r²SCAN run on PdTiCl6 (I212121) finished: density = 2.20 g/cm³, energy above competing phases = 26 meV/atom, cohesive energy = 3.45 eV/atom
r²SCAN run on Ti3Mo2Tc2 (Cmcm), (131) surface finished: work function = 4.24 eV
r²SCAN run on Cu3Si2 (R-3m), (01-12) surface finished: work function = 4.23 eV
vdW-DF-cx run on 2H-MoS₂ finished: net magnetic moment = 0.00 μB per atom
r²SCAN run on K₂PdS₁₂Si₅ (P4/mbm) finished: volume = 27.6 Å³ per atom
r²SCAN run on HfZrOs4Si2 (P4/mmm), (103) surface finished: surface energy = 2.65 J/m²
r²SCAN run on C₃GeSi₂ (Cmc2₁) finished: net magnetic moment = 0.00 μB per atom
r2SCAN+rVV10 run on Cs₂S₉Sc₆ (P-62m), spin-restricted finished: volume = 23.9 Å³ per atom
r2SCAN+rVV10 run on Ba5Mo3S11 (Aem2) finished: formation energy = -1.71 eV per atom
r²SCAN run on BaO₆RbScW (F-43m) finished: density = 6.72 g/cm³, cohesive energy = 6.13 eV/atom
r2SCAN+rVV10 run on Ag₃F₆In (P4₂/mcm) finished: electrons' distance to the next band at their edge = 3.15 eV, holes' least distance to the next band, among the states near their edge = 0.00 eV, hole mass in the lightest direction = 2.25 mₑ, distance from the holes' edge to the other spin's = 0.00 eV, holes' distance to the next band at their edge = 0.03 eV
r²SCAN run on Bi₁₀Ge₄O₂₃(310) slab (P1) finished: surface energy = 0.59 J/m²
r²SCAN run on Ge₂S₈Sc₈Th (Cmcm) finished: net magnetic moment = 0.00 μB per atom
HSE run on LiY7Cu16O32 (P2) finished: volume = 10.8 Å³ per atom
r²SCAN run on In₄Mo₃Pd₂₅ (Fm-3m) finished: bulk modulus = 177 GPa
HSE run on Cu₆O₈Pt (C2/m) finished: calculated least direct gap = 1.39 eV, density = 6.35 g/cm³, energy above competing phases = 105 meV/atom
r²SCAN run on PdRuV₂(001) slab (P4/nmm) finished: surface energy = 1.30 J/m²
HSE run on paratellurite (O₂Te) finished: volume = 15.4 Å³ per atom [measured: volume 14.66 Å³/atom (diffraction)]
r²SCAN run on Cd₂GaGe₂InN₆ (Pna2₁) finished: electronic permittivity by r2SCAN = 6.27
a learned potential, harmonic, on a structure that the potential relaxed and DFT didn't run on Cs(H2S)(SeH) (Cm) finished: lowest optical phonon at Γ (negative if imaginary) by a learned potential = 61 cm⁻¹, highest phonon at Γ without the LO shift by a learned potential = 2452 cm⁻¹, lowest phonon among the waves that double the cell (negative if imaginary) by a learned potential = 10 cm⁻¹, most imaginary phonon (negative, or 0 if there is none) by a learned potential = 0 cm⁻¹, top of the phonon spectrum by a learned potential = 2471 cm⁻¹, mean phonon frequency by a learned potential = 611 cm⁻¹
r2SCAN+rVV10 run on Pb5Ti4O13 (Pmmn) finished: density = 8.08 g/cm³, energy above competing phases = 4 meV/atom, cohesive energy = 5.76 eV/atom
HSE run on CuInMo2O8 (P-1) finished: calculated band gap = 2.99 eV
the study of doping limits (r2SCAN+rVV10, against HSE06's band edges) run on OsPSb (P2₁/c) finished: p-type doping limit above the valence-band top = -0.45 eV, n-type doping limit below the conduction-band bottom = -0.14 eV
r²SCAN run on N₁₂Nb₇Ti (Pm) finished: net magnetic moment = 0.00 μB per atom